DFT results

crystal & space group & system & experiment & theory & remark & result \\
\hline
YLuSi2O7 & C2 & +0.8% biaxial strain in the (001) plane & - & DFT (PBE) & - & a-axis length 6.922 Å; b-axis length 9.070 Å; unit-cell parameter c 4.741 Å; density 4.932 g/cc; average nearest-neighbor distance ⟨dNN⟩ 1.755 Å; minimum first-shell coordination distance d_min of O 1.641 Å \\
TaVSi4 & P6222 & - & - & PET-OMat-S (machine-learned potential) & - & lowest q = 0 optical phonon frequency ν_opt (minus sign if imaginary) 84.32 cm⁻¹ \\
rhombohedral Fe3Ni3Pt & R3m & under biaxial strain of +2.4% in the (0001) plane & - & PET-OMat-S (machine-learned potential) & - & V/N 12 Å³/atom \\
rhombohedral Co3PtSi4 & R3 & - & - & MACE-MPA-0 (machine-learned potential) & without LO-TO splitting & ω_max(Γ) 377 cm⁻¹ \\
RbAsF6 & R-3 & - & - & DFT (PBEsol) & - & V/N 15 Å³/atom \\
trigonal Ba3MgNb2O9 & P-3m1 & - & volume = 13.65 Å³/atom (diffraction) & revPBE & - & V/N 14 Å³/atom \\
thiospinel CuS4Ti2 & Fd-3m & (001)-plane biaxial strain: +2%, cell clamped out of plane & - & DFT-LDA & - & strain energy 10.65 meV per atom; average in-plane stress (σxx + σyy)/2 (tensile > 0) 4.735 GPa \\
full-Heusler AlMnNi2 & - & ε_[001] = +1.5%, uniaxial & - & DFT (PBEsol) & - & density of states N(E) averaged over approximately EF ± 0.2 eV 0.666 states/eV per atom; average electron speed at the Fermi level 4.293 10⁵ m/s; degree of spin polarisation around EF -33.74 %; maximum site-projected spin moment 3.192 Bohr magnetons; strain energy 0.406 meV per atom; uniaxial stress (+ tensile, − compressive) 0.423 GPa \\
triclinic Al5As4GaSb2 & P1 & under biaxial strain of +2% in the (100) plane & - & DFT (PBE) & - & calculated band-gap energy 0.7 eV \\
tetragonal C2NNbTi2 & I4mm & ε_[100] = -1.5%, uniaxial & - & PET-OMAD-S (machine-learned potential) & - & strain energy 3.002 meV per atom; uniaxial stress (+ tensile, − compressive) -6.330 GPa \\
fcc Al & - & - & volume = 16.60 Å³/atom (diffraction) & rSCAN & - & V/N 16 Å³/atom \\
rhombohedral As2In7N5 & R3m & - & - & DFT (PBE) & - & enthalpy of formation 0.1 eV per atom \\
monoclinic In6SSe5 & Cm & - & - & PBE+D3 & - & electron effective mass 0.08 m₀ \\
Bi2MnFeO6 & R3 & +1% biaxial strain in the (0001) plane & - & MACE-MPA-0 (machine-learned potential) & - & V/N 13 Å³/atom \\
orthorhombic Ge3Si5 & Cmm2 & ε_[010] = +0.8%, uniaxial & - & Tersoff (force field) & - & strain energy 0.635 meV per atom; uniaxial stress (+ tensile, − compressive) 1.188 GPa \\
Ruddlesden-Popper O4SnSr2 & I4/mmm & under biaxial strain of -2% in the (001) plane & - & DFT (r2SCAN) & - & V/N 15 Å³/atom \\
demicheleite-(I) (BiSI) & Pnma & -3% uniaxial strain along [100] & unstrained BiSI (Pnma): band gap = 1.63 eV (band-edge photoluminescence peak at room temperature) & HSE06@PBE & - & calculated band-gap energy 2.5 eV \\
Sr2HgB2O6 & R-3m & on the lattice of Ba2HgB2O6 & - & mBJ & doubtful & harmonic average of the effective mass of holes over crystal directions 1.883 m₀ \\
orthorhombic Mo2Si6Ti & C222 & under +4.5% shear between [010] and [001] & - & PET-MAD-S 1.6 (machine-learned potential) & - & strain energy 11.50 meV per atom; shearing stress (τ) 6.195 GPa \\
Mn3AgZn2 & Cmmm & - & - & DFT (PBE) & doubtful: it includes the strain energy of another functional's geometry & enthalpy of formation 0.2 eV per atom \\
polar orthorhombic HfO2 & Pca21 & - & HfO2 (P21/c): volume = 11.53 Å³/atom (diffraction) & SevenNet-0 (machine-learned potential) & - & V/N 11 Å³/atom \\
orthorhombic Se3Y2 & Pnma & under biaxial strain of +1% in the (001) plane & unstrained Se3Y2 (Fddd): density = 5.13 g/cm³ & rev-vdW-DF2 & - & a-axis length 11.21 Å; b-axis length 4.045 Å; unit-cell parameter c 10.78 Å; density 5.632 g/cc; average nearest-neighbor distance ⟨dNN⟩ 2.904 Å; minimum first-shell coordination distance d_min of Y 2.879 Å \\
orthorhombic Au2P2Pb & Cmcm & under biaxial strain of -1.5% in the (010) plane & - & DFT (PBE) & - & density of states N(E) averaged over approximately EF ± 0.2 eV 0.328 states/eV per atom; strain energy 5.288 meV per atom; average in-plane stress (σxx + σyy)/2 (tensile > 0) -2.718 GPa \\
tetragonal CoFe6Pt & P4/mmm & - & - & EAM (force field) & - & isotropic shear modulus μ (Hill approximation) 85.37 GPa; Young's modulus E in the Hill approximation 225.5 GPa; C11 363.4 GPa; C12 96.61 GPa; C13 178.1 GPa; C33 257.1 GPa \\
trigonal O2Si & P3121 & under biaxial strain of +1.2% in the (0001) plane & unstrained O2Si (P3221): volume = 12.58 Å³/atom (298 K, diffraction) & DFT-LDA & - & V/N 13 Å³/atom \\
tetragonal AuNaO8Re2 & I-4 & under 1.5 GPa & - & DFT (r2SCAN) & - & harmonic average of the effective mass of holes over crystal directions 4.529 m₀ \\
CoCu3Al3 & Imm2 & +2.25% biaxial strain in the (100) plane & - & DFT (PBE) & - & density of states N(E) averaged over approximately EF ± 0.2 eV 0.389 states/eV per atom \\
Al2PAs & R-3m & +1% biaxial strain in the (0001) plane & - & revPBE & - & density of states N(E) averaged over approximately EF ± 0.2 eV 0.361 states/eV per atom; average electron speed at the Fermi level 6.714 10⁵ m/s; strain energy 1.968 meV per atom; average in-plane stress (σxx + σyy)/2 (tensile > 0) 1.427 GPa \\
rhombohedral Al2SSe & R3m & - & - & DFT-LDA & - & harmonic average of the effective mass of holes over crystal directions 0.461 m₀ \\
monoclinic AlGa2N3 & Cm & ε_[100] = -1.5%, uniaxial & AlGa2N3 (alloy, P63mc): band gap = 4.09 eV (film, photoluminescence peak) & HSE06@PBE & - & calculated smallest valence-to-conduction band gap at the same k-point 3.914 eV \\
monoclinic CMoNNb & C2 & - & - & DFT (PBEsol) & - & minimum first-shell coordination distance d_min of C 2.156 Å; distance from carbon to the furthest atom in its first coordination sphere 2.234 Å \\
ReNbTe4 & P3m1 & - & - & rev-vdW-DF2 & - & V/N 26 Å³/atom \\